zinc-blende ZnS (F-43m)
functional: DFT (PBE)
volume: 20.2 Å³/atom
experiment: volume = 20.51 Å³/atom (diffraction)

BaEuSi4 (P-3m1)
functional: PBE+D4+U
volume: 23.0 Å³/atom